Within PBE+rVV10L, cubic manganese rhodium nitride (Mn3RhN) (space group Pm-3m) (pressurized to 3 GPa) is found to have a volume of 10.4 Å³ per atom.
RuCu (space group Cmmm) was studied in vdW-DF-C09, where its volume equals 12.9 Å³ per atom.
LaIr3 (space group R-3m) (at 16 GPa) was studied in r2SCAN meta-GGA, where its volume equals 17.4 Å³ per atom.
Within BLYP, alpha-Ga4GeO8 (space group C2/m) is found to have a volume of 11.9 Å³ per atom. When it is measured, the volume is 10.84 Å³/atom (diffraction).
cubic ordered Si0.375Ge0.625 (space group P-43m) was studied in DFT (PBE), where its volume equals 22.4 Å³ per atom.
Within DFT (PBE), monoclinic hafnium niobium nitride (HfNb2N3) (space group P2/m) (pressurized to 15 GPa) is found to have a volume of 10.6 Å³ per atom.
Within Stillinger-Weber (force field), orthorhombic HgCd2STe2 (space group Imm2) (under uniaxial strain of +0.8% in the [001] direction) is found to have a volume of 30.8 Å³ per atom.
Within MACE-MPA-0 (machine-learned potential), ZrSiO4 (space group Cmmm) (at 6 GPa) is found to have a volume of 10.3 Å³ per atom. When ZrSiO4 (I41/amd) at ambient pressure is measured, the volume is 10.93 Å³/atom (diffraction).
cubic CaKF3 was studied in DFT (PBEsol), where its volume equals 17.2 Å³ per atom.
rhombohedral BiSb7Te12 (space group R3m) (+2% isotropic strain within the (0001) plane) was studied in PET-OMAD-S+D3(BJ) (machine-learned potential), where its volume equals 30.2 Å³ per atom.
Within MACE-MPA-0 (machine-learned potential), spinel Ga2ZnO4 (space group Fd-3m) is found to have a volume of 10.8 Å³ per atom.
Within PBE+D3(BJ), Rb2CaH2Cl2 (space group P4/mmm) is found to have a volume of 27.8 Å³ per atom.